Calculated properties

Crystal  Symmetry  Case  Method  Remark  Result  observed
bulk Janus 3R-MoSSe  -  Cl replacing Se (Cl_Se), 14.3% Cl  PBE+D3(BJ)  doubtful  theoretical largest Eg near the Fermi energy 0.735 eV  MoSSe (P3m1): optical gap = 1.78 eV (film, 1 layer, 0 K, photoluminescence of the neutral exciton)
WMoS3Se  P3m1  -  PBE+D3(BJ)  -  theoretical largest Eg near the Fermi energy 0.762 eV; theoretical HOMO-LUMO gap 0.762 eV  -
LiGaS2  R3m  -  PBE+D3  -  theoretical largest Eg near the Fermi energy 0.529 eV; theoretical HOMO-LUMO gap 0.529 eV  LiGaS2 (orthorhombic Pna21): band gap = 4.15 eV (single crystal, optical absorption)
LaYTa2O8  P2  Nb substituting for Ta (site 2 of 2), 1 in 4  DFT (LDA)  -  theoretical largest Eg near the Fermi energy 3.602 eV; theoretical HOMO-LUMO gap 3.602 eV  -
Cu2CdTiS4  I-42m  -  PBE0+D3(BJ)  -  theoretical largest Eg near the Fermi energy 2.489 eV; theoretical HOMO-LUMO gap 2.489 eV  -
ordered Ga0.5Al0.5As  C222  neutral As vacancy (V_As) (site 2 of 2), 24-atom cell  PBEsol+D3(BJ)  -  theoretical largest Eg near the Fermi energy 0.370 eV; theoretical HOMO-LUMO gap 0.000 eV  -
2H-silicon carbide  P63mc  P replacing C (P_C), 1 in 24  DFT-HSE06  -  theoretical largest Eg near the Fermi energy 2.891 eV; theoretical HOMO-LUMO gap 0.000 eV  undoped SiC (2H, P63mc): band gap = 3.3 eV (indirect)
molybdenum disulfide  -  neutral antisite S on the Mo sublattice (S_Mo) in a sheet, under -2.4% of biaxial strain in its plane, 36-atom cell  RPBE  -  theoretical largest Eg near the Fermi energy 0.663 eV; theoretical HOMO-LUMO gap 0.436 eV  -